Q: What does DFT (PBEsol) give for W₅Mn₃ (space group I4/mmm, no. 139) (remark: doubtful; without LO-TO splitting)?
A: The ω_max(Γ) is 244 cm^-1.

Q: What does PET-OMat-S (machine-learned potential) give for Sr₃PtIn₃Sn₂ (space group P-62m, no. 189) (remark: without LO-TO splitting)?
A: The ω_max(Γ) is 139 cm^-1.

Q: What does SevenNet-0 (machine-learned potential) give for ZrTiPt2Pd4 (space group P4/mmm) (remark: without LO-TO splitting)?
A: The ω_max(Γ) is 174 cm^-1.

Task: estimate the PET-MAD-S 1.6 (machine-learned potential) result for Ge₂Mg₂S₃Te (space group Cm, no. 8) (remark: without LO-TO splitting).
Answer: ω_max(Γ) 303 cm^-1

Q: What does MACE-MPA-0 (machine-learned potential) give for Hf₂Co₃Ga (space group R-3m, no. 166) (remark: without LO-TO splitting)?
A: The ω_max(Γ) is 290 cm^-1.

Task: estimate the SevenNet-0 (machine-learned potential) result for Li₂BeSn (space group F-43m, no. 216) (remark: without LO-TO splitting).
Answer: ω_max(Γ) 323 cm^-1

Q: What does vdW-DF-C09 give for CTe₂ (space group Cmce, no. 64) (remark: without LO-TO splitting)?
A: The ω_max(Γ) is 1014 cm^-1.

Q: What does SevenNet-0 (machine-learned potential) give for Mo₂CrN (space group P6₃/mmc, no. 194) (remark: without LO-TO splitting)?
A: The ω_max(Γ) is 398 cm^-1.

Q: What does HSE06+D3(BJ) give for ZrTaSe₂Te₂ (space group P-3m1, no. 164) (remark: without LO-TO splitting)?
A: The ω_max(Γ) is 293 cm^-1.

Q: What does DFT (PBEsol) give for SrY₄Ag₅ (space group P4/mmm, no. 123) (remark: without LO-TO splitting)?
A: The ω_max(Γ) is 154 cm^-1.

Task: estimate the SevenNet-l3i5 (machine-learned potential) result for TiMoCo₈Al₂ (space group P3m1, no. 156) (remark: without LO-TO splitting).
Answer: ω_max(Γ) 374 cm^-1

Q: What does rVV10 give for RuPtCuAl (space group F-43m, no. 216) (remark: without LO-TO splitting)?
A: The ω_max(Γ) is 233 cm^-1.

Q: What does EAM (force field) give for Fe₇Au₉ (space group I4/mmm, no. 139) (remark: not the ground state; doubtful: it relaxed to a cell whose proportions differ from the given one's by over 8%; without LO-TO splitting)?
A: The ω_max(Γ) is 229 cm^-1.

Task: estimate the rVV10 result for alpha-tetrathiafulvalene (C₆H₄S₄) (space group P2₁/c, no. 14) (at 8 GPa) (remark: without LO-TO splitting).
Answer: ω_max(Γ) 3192 cm^-1

Q: What does SevenNet-0 (machine-learned potential) give for InSeO₃H (space group P-1, no. 2) (remark: without LO-TO splitting)?
A: The ω_max(Γ) is 1514 cm^-1.

Task: estimate the PET-MAD-S 1.6+D3(BJ) (machine-learned potential) result for CS₂ (space group P4₂/mnm, no. 136) (remark: doubtful: it relaxed to a cell whose proportions differ from the given one's by over 8%; without LO-TO splitting).
Answer: ω_max(Γ) 1536 cm^-1
Measurements on CS2 (Cmce) find a highest zone-centre phonon of 1530 cm⁻¹ (ATR infrared).

Q: What does PET-OMat-S (machine-learned potential) give for Ti4SnSiC2 (space group P-6m2) (remark: without LO-TO splitting)?
A: The ω_max(Γ) is 613 cm^-1.

Task: estimate the MACE-MPA-0 (machine-learned potential) result for KNaZn₃O₄ (space group Cm, no. 8) (remark: without LO-TO splitting).
Answer: ω_max(Γ) 575 cm^-1

Task: estimate the MACE-MPA-0 (machine-learned potential) result for In₃SiN (space group Cmcm, no. 63) (remark: without LO-TO splitting).
Answer: ω_max(Γ) 258 cm^-1

Q: What does MACE-MPA-0 (machine-learned potential) give for MnCoNi₂Al₄ (space group P4/mmm, no. 123) (remark: without LO-TO splitting)?
A: The ω_max(Γ) is 345 cm^-1.

Task: estimate the hybrid DFT (HSE06) result for WFeIr₂ (space group P4/mmm, no. 123) (remark: without LO-TO splitting).
Answer: ω_max(Γ) 261 cm^-1

Q: What does PET-OMat-S (machine-learned potential) give for α-MnSO₄ (-2.4% biaxial strain in the (001) plane) (remark: without LO-TO splitting)?
A: The ω_max(Γ) is 1176 cm^-1.

Task: estimate the MACE-MPA-0 (machine-learned potential) result for Ba₂AlSnAs (space group P2₁/m, no. 11) (remark: without LO-TO splitting).
Answer: ω_max(Γ) 339 cm^-1

Q: What does DFT (r2SCAN) give for UAl3 (space group Pm-3m) (remark: not the ground state; doubtful; without LO-TO splitting)?
A: The ω_max(Γ) is 269 cm^-1.

Task: estimate the PET-OMAD-S (machine-learned potential) result for NbPtGa (space group P-62m) (remark: without LO-TO splitting).
Answer: ω_max(Γ) 219 cm^-1

Task: estimate the DFT (PBEsol) result for Pt2Al3 (space group P-3m1) (+2.4% uniaxial strain along [0001]) (remark: without LO-TO splitting).
Answer: ω_max(Γ) 337 cm^-1

Q: What does MACE-MPA-0 (machine-learned potential) give for Ga₄Al₃NP₆ (space group R3m, no. 160) (remark: without LO-TO splitting)?
A: The ω_max(Γ) is 604 cm^-1.

Q: What does hybrid DFT (HSE06) give for Ca₃Ag₂In (space group P4/mmm, no. 123) (remark: without LO-TO splitting)?
A: The ω_max(Γ) is 177 cm^-1.

Task: estimate the hybrid DFT (HSE06) result for Ta₂V₃W (space group R-3m, no. 166) (remark: without LO-TO splitting).
Answer: ω_max(Γ) 390 cm^-1

Task: estimate the DFT (PBEsol) result for zinc blende SiC (+2% biaxial strain in the (111) plane, other dimensions held) (remark: without LO-TO splitting).
Answer: ω_max(Γ) 771 cm^-1
Experiment gives unstrained SiC (3C (zinc blende), F-43m) a highest zone-centre phonon of 797.5 cm⁻¹ (292 K, FTIR reflectance).

Task: estimate the DFT (PBEsol) result for WZ AlAs (+2% uniaxial strain along [0001], other dimensions held) (remark: without LO-TO splitting).
Answer: ω_max(Γ) 346 cm^-1
In experiments on unstrained AlAs (zinc blende, F-43m), the highest zone-centre phonon is 363 cm⁻¹ (Raman).

Task: estimate the PET-MAD-S 1.6 (machine-learned potential) result for SnGeSc4S8 (space group R3m) (remark: without LO-TO splitting).
Answer: ω_max(Γ) 362 cm^-1